Q: What does rMS-RPBEl give for Co1 Cu4 Nb1 (F-43m) (remark: doubtful: it includes the strain energy of another functional's geometry)?
A: The formation energy is 0.10 eV/atom.

Q: What does DFT (PBEsol) give for Ti2Ru (P-3m1)?
A: The formation energy is -0.47 eV/atom.

Q: What does hybrid DFT (HSE06) give for Au1 Sn1 (Immm) (remark: doubtful: it includes the strain energy of another functional's geometry)?
A: The formation energy is -0.04 eV/atom.
Experiment gives Au1 Sn1 (P63/mmc) a formation enthalpy of -30.5 kJ/mol (at 273 K, by metal solution calorimetry).

Q: What does DFT (PBEsol) give for Cd1 Pb3 Se4 (I4/mmm)?
A: The formation energy is -0.50 eV/atom.

Task: estimate the hybrid DFT (HSE06) result for In3 Se2 (R-3m) (remark: doubtful: it includes the strain energy of another functional's geometry).
Answer: formation energy -0.42 eV/atom

Q: What does r2SCAN+D3(BJ) give for Ag1 Cu1 S1 (Ima2)?
A: The formation energy is -0.14 eV/atom.

Q: What does SOGGA11 give for O6 Pb1 Sr2 Zr1 (C2/m)?
A: The formation energy is -2.12 eV/atom.

Q: What does DFT (PBEsol) give for La2 P3 Pd4 (I-4m2)?
A: The formation energy is -1.15 eV/atom.

Task: estimate the hybrid DFT (HSE06) result for Fe1 Hf1 Li1 O6 Zr1 (R3).
Answer: formation energy -2.83 eV/atom

Task: estimate the vdW-DF2 result for Al3 Ga5 P1 Sb7 (Pmm2) (remark: doubtful: it includes the strain energy of another functional's geometry).
Answer: formation energy -0.21 eV/atom

Task: estimate the DFT (PBEsol) result for Hg5 Se5 Te1 Zn1 (P3).
Answer: formation energy -0.24 eV/atom

Task: estimate the DFT (r2SCAN) result for Ga1 Pd1 V1 (P63/mmc) (remark: not the ground state; doubtful).
Answer: formation energy -0.33 eV/atom

Q: What does vdW-DF-C09 give for Se8 Sn4 Te2 Ti1 (P3m1) (remark: doubtful: it includes the strain energy of another functional's geometry)?
A: The formation energy is -0.45 eV/atom.

Task: estimate the DFT (r2SCAN) result for C3 Ge1 Si10 (R3m).
Answer: formation energy 0.36 eV/atom

Task: estimate the DFT (PBEsol) result for HfWO5 (Pm).
Answer: formation energy -2.69 eV/atom

Task: estimate the PET-MAD-S 1.6 (machine-learned potential) result for Cs3 P1 S2 Se1 (Cc).
Answer: formation energy -1.11 eV/atom

Task: estimate the DFT (LDA) result for H8 Pb1 Sr2 (C2/m) (remark: doubtful: it includes the strain energy of another functional's geometry).
Answer: formation energy -0.09 eV/atom

Task: estimate the optPBE-vdW result for Co1 Hf2 Ni1 Si4 (Pm) (remark: doubtful: it includes the strain energy of another functional's geometry).
Answer: formation energy -0.51 eV/atom

Q: What does r2SCAN+rVV10 give for Ni1 Pt3 Se8 (R-3m) (remark: doubtful: it includes the strain energy of another functional's geometry)?
A: The formation energy is -0.39 eV/atom.

Q: What does hybrid DFT (HSE06) give for MgY2O4 (Cmce)?
A: The formation energy is -3.36 eV/atom.

Task: estimate the DFT (LDA) result for Ca1 Cd1 O6 Te1 Zn1 (R3).
Answer: formation energy -1.90 eV/atom

Task: estimate the DFT (r2SCAN) result for In4BPSb4 (R3m).
Answer: formation energy 0.18 eV/atom

Task: estimate the DFT (PBEsol) result for Br6 Ga1 K1 (P1).
Answer: formation energy -1.04 eV/atom

Task: estimate the SevenNet-l3i5 (machine-learned potential) result for In3 Li1 P2 Te2 (P-4m2).
Answer: formation energy -0.44 eV/atom

Task: estimate the mBEEF result for TaW3Se6Te2 (P-6m2) (remark: doubtful: it includes the strain energy of another functional's geometry).
Answer: formation energy -0.38 eV/atom

Q: What does mBEEF give for Co2 Fe1 Ga2 Hf1 Ir2 (P-4m2) (remark: doubtful: it includes the strain energy of another functional's geometry)?
A: The formation energy is -0.56 eV/atom.

Q: What does AM05 give for Cs2 Cu2 Hf1 Te4 (C222) (remark: doubtful: it includes the strain energy of another functional's geometry)?
A: The formation energy is -0.62 eV/atom.

Task: estimate the DFT (PBEsol) result for C4 Nb2 W1 Zr1 (R3m).
Answer: formation energy -0.55 eV/atom

Q: What does MACE-MPA-0 (machine-learned potential) give for Cu4 Se5 Te1 (I4/m)?
A: The formation energy is -0.02 eV/atom.

Task: estimate the PET-OMat-S (machine-learned potential) result for Al5 Cu3 (C2/m).
Answer: formation energy -0.12 eV/atom

Q: What does DFT (r2SCAN) give for Ge1 O3 Sn1 (R3m)?
A: The formation energy is -1.48 eV/atom.

Task: estimate the DFT (LDA) result for Ge2 Mn2 U1 (I4/mmm) (remark: doubtful: it includes the strain energy of another functional's geometry).
Answer: formation energy -0.06 eV/atom